[DFT (r2SCAN)] CsTmS2 (P6_3/mmc): E_form = -2.14 eV atom⁻¹
[DFT (r2SCAN)] TaGa3 (I4/mmm): E_form = -0.20 eV atom⁻¹
[DFT (r2SCAN)] W4Os (I4/m): E_form = 0.13 eV atom⁻¹
[r2SCAN+rVV10] Na2TiO3 (C2/c): E_form = -2.70 eV atom⁻¹; vs experiment: Na2TiO3 (phase not stated): formation enthalpy -380 kcal/mol (298 K)
[r2SCAN+U] Na3CrF6 (sodium hexafluorochromate(III)) (Fm-3m): E_form = -2.99 eV atom⁻¹
[r2SCAN+rVV10] LiAgBr2 (P-4m2): E_form = -1.04 eV atom⁻¹
[r2SCAN+rVV10] Zr2NbIn (P4/mmm): E_form = -0.23 eV atom⁻¹
[r2SCAN+rVV10] K3Al2As3 (P21/m): E_form = -0.72 eV atom⁻¹
[r2SCAN+rVV10] Bi2O2BrCl3 (Cm): E_form = -1.13 eV atom⁻¹
[DFT-PBEsol] Zn2GaSbN4 (I-4): E_form = -0.11 eV atom⁻¹
[DFT (r2SCAN)] MoZnAl2 (I4/mmm): E_form = -0.30 eV atom⁻¹
[DFT (r2SCAN)] PbGa2O4 (Ama2): E_form = -1.85 eV atom⁻¹
[DFT (r2SCAN)] monoclinic Cu2GeS3 (Cc): E_form = -0.41 eV atom⁻¹; vs experiment: formation enthalpy -213.7 kJ/mol, or -0.3691 eV/atom (298 K, EMF with Cu4RbCl3I2 solid electrolyte)
[DFT (r2SCAN)] DyPd2Tl (Fm-3m): E_form = -0.71 eV atom⁻¹
[DFT (r2SCAN)] ordered ZrSe1.5S0.5 (R-3m): E_form = -1.62 eV atom⁻¹
[DFT (r2SCAN)] Y2Pt2Ge3As (Immm): E_form = -0.94 eV atom⁻¹
[r2SCAN+D4] HgTiO3 (mercury titanate) (R3c): E_form = -2.14 eV atom⁻¹
[r2SCAN+rVV10] SrSn2As2 (P63mc): E_form = -0.62 eV atom⁻¹
[DFT (r2SCAN)] Hg6TaTe4F9 (R3): E_form = -1.68 eV atom⁻¹
[r2SCAN+rVV10] Ca2Pd4Zn3Al3 (P6/mmm): E_form = -0.66 eV atom⁻¹
[r2SCAN+rVV10] AgBaTeF (P4/nmm): E_form = -2.21 eV atom⁻¹
[DFT (r2SCAN)] CoBe3 (P6_3/mmc): E_form = -0.18 eV atom⁻¹
[r2SCAN+rVV10] SrAc2Te3S3 (Pmmn): E_form = -1.90 eV atom⁻¹
[DFT (r2SCAN)] CaRh4Si6 (P-6m2): E_form = -0.67 eV atom⁻¹